First-principles data

Formula  Symmetry  System  Method  Result  expt.
diniobium pentoxide  Pbam, no. 55  -  r2SCAN  V/N 17.2 Å³ per atom  Nb2O5 (C2/c): volume = 11.91 Å³/atom (diffraction)
aluminium monoxycarbide  P-6m2, no. 187  -  r2SCAN  theoretical minimum direct band gap 2.299 eV  -
GdMn6GaGe5  P6mm, no. 183  -  PBE+U  enthalpy of formation -0.27 eV atom⁻¹  -
hexagonal lutetium sesquioxide  -  on the lattice of Y2O3  LDA  theoretical E_gap 3.56 eV  unstrained Lu2O3 (cubic, Ia-3): band gap = 5.8 eV
RuIrNi  I4mm, no. 107  -  LDA  N(E) within ~0.2 eV of EF 1.308 states/eV per atom; average band velocity magnitude at EF 3.648 10⁵ m/s  -
CuAu-ordered GaP0.5As0.5  P-4m2, no. 115  on the lattice of Al2PAs  HSE06  theoretical minimum direct band gap 1.530 eV  GaP0.5As0.5 (alloy, F-43m): smallest direct gap = 2.04 eV (polycrystal, 1e+17 carriers per cm³, 300 K, electroreflectance)
NiPS4  -  two-dimensional (2D) nanosheet  SevenNet-0 (machine-learned potential)  enthalpy of formation -0.20 eV atom⁻¹  -
1T-stannic sulfide  -  -2.4% biaxial strain in the (0001) plane  GW (G₀W₀@PBE)  theoretical E_gap 2.23 eV  SnS2 (P-3m1): band gap = 2.28 eV (single crystal, p-type, halogen-free vapor transport, 5% excess sulfur)